{"formula": "orthorhombic ZrTi2N3", "sg": "No. 71", "case": "(010) surface plane, 6.5 Å thick layer", "xc": "DFT-PBE", "remark": "doubtful: it includes the strain energy of another functional's geometry", "surface energy [J/m2]": 1.2}
{"formula": "NiCu5", "sg": "C2/m", "case": "(110) surface, 9.8 Å film", "xc": "DFT-PBE", "mean distance to the nearest neighbour [Å]": 2.496, "distance between the film's outermost nuclei [Å]": 8.550, "shortest distance between two atoms [Å]": 2.478}
{"formula": "IrCoAl2", "sg": "Fm-3m", "xc": "DFT-PBE", "density of states within about 0.2 eV of the Fermi level [states/eV per atom]": 0.390, "mean Fermi velocity [10⁵ m/s]": 3.457}
{"formula": "orthorhombic ZnCdTeSe", "sg": "No. 25", "xc": "DFT-PBEsol", "highest zone-centre vibration of the computed cell [cm⁻¹]": 208.8, "energy of mixing from Cd2TeSe and Zn2TeSe in the P-4m2 structure [meV/atom]": 7.454}
{"formula": "SnGeSi6O16", "sg": "C2", "xc": "PBE+D3(BJ)", "mean electron effective mass [m_e]": 0.85}
{"formula": "hexagonal Mn3Co3AsSbP", "sg": "No. 174", "xc": "DFT (LDA)", "remark": "doubtful: it includes the strain energy of another functional's geometry", "formation energy [eV/atom]": -0.2}
{"formula": "tetragonal germanium disulfide", "sg": "No. 122", "case": "(110) surface plane, 5.9 Å thick layer", "xc": "hybrid DFT (HSE06)", "computed smallest direct gap [eV]": 3.068}
{"formula": "trigonal SnGe15", "sg": "No. 156", "case": "point defect Sb_Ge (site 5 of 15), 1 out of 45", "xc": "DFT-PBEsol", "substitution energy [eV]": 0.7}
{"formula": "tetragonal FeNi2GaN", "sg": "No. 123", "xc": "DFT-PBE", "volume [Å³/atom]": 11}
{"formula": "hexagonal Mo3CrN4", "sg": "No. 187", "xc": "DFT (LDA)", "density of states within about 0.2 eV of the Fermi level [states/eV per atom]": 0.513}
{"formula": "Al7P3As4", "sg": "C2", "xc": "vdW-DF-cx", "remark": "doubtful: it includes the strain energy of another functional's geometry", "formation energy [eV/atom]": -0.5}
{"formula": "tetragonal lead iodide (PbI2)", "sg": "No. 136", "case": "(001) surface plane, 7.1 Å thick layer", "measured": "bulk PbI2 (hexagonal, P-3m1): band gap 2.3 eV (300 K, direct)", "xc": "HSE06@PBE", "computed band gap [eV]": 2.3}
{"formula": "tetragonal Sc2GaN3", "sg": "No. 139", "case": "(001) surface plane, 6.6 Å thick layer", "xc": "DFT-PBEsol", "ionization energy [eV]": 3.5}
{"formula": "RhPb2", "sg": "I4/mcm", "case": "(101) surface, 4.5 Å film", "xc": "DFT-PBEsol", "work function [eV]": 4.1}
{"formula": "silver (Ag)", "case": "(10-10) thin film, approximately 7 Å thick, with Au on the outermost Ag sites", "xc": "DFT-PBEsol", "remark": "doubtful", "density of states within about 0.2 eV of the Fermi level [states/eV per atom]": 0.264}
{"formula": "alpha-cristobalite silica", "case": "(001) surface plane, 8.8 Å thick layer", "measured": "bulk SiO2 (P42/mnm): optical gap 8.75 eV (single crystal, 290 K, optical absorption threshold)", "xc": "DFT-PBEsol", "computed smallest direct gap [eV]": 3.647}
{"formula": "monoclinic NbZrTi2Si4", "sg": "No. 6", "case": "point defect Ge_Si (site 1 of 4), 12.5% Ge substitution", "xc": "DFT-PBEsol", "density of states within about 0.4 eV of the Fermi level [states/eV per atom]": 0.440}
{"formula": "cubic lithium (Li)", "sg": "No. 225", "case": "(110) surface plane, 10.7 Å thick layer", "measured": "Li (phase not stated): work function 2.9 eV (polycrystal, not well substantiated, field emission)", "xc": "DFT-PBEsol", "work function [eV]": 3.0}
{"formula": "monoclinic Ge3Si3N8", "sg": "No. 9", "case": "neutral point defect Si_Ge (site 2 of 3), pure-element reservoirs, 28-atom supercell", "xc": "optB88-vdW", "remark": "doubtful: it includes the strain energy of another functional's geometry", "formation energy [eV]": -2.5}
{"formula": "tetragonal sodium molybdate (Na2MoO4)", "sg": "No. 141", "case": "point defect F_O, 1 out of 16", "xc": "DFT (r2SCAN)", "lattice constant a [Å]": 6.397, "lattice constant c [Å]": 9.103, "mean distance from the doped site to its nearest neighbour [Å]": 2.039, "change in volume per atom [%]": 0.389}
{"formula": "rhombohedral NiHg2CdPb2", "sg": "No. 166", "case": "(11-20) surface plane, 4.6 Å thick layer", "xc": "DFT-PBEsol", "work function [eV]": 4.1}
{"formula": "WC-type tantalum nitride", "case": "neutral point defect V_Ta, nitrogen-rich, 36 atoms/cell", "xc": "DFT-PBE", "formation energy [eV]": 1.0}
{"formula": "rhombohedral MgCdSn2O6", "sg": "No. 146", "case": "neutral point defect Cd_Mg, pure-element reservoirs, 40-atom supercell", "xc": "revTPSS", "remark": "doubtful: it includes the strain energy of another functional's geometry", "formation energy [eV]": 3.9}
{"formula": "trigonal Ge3SSeTe", "sg": "No. 156", "case": "(11-20) surface plane, 4.0 Å thick layer", "xc": "DFT-PBE", "ionization energy [eV]": 4.8}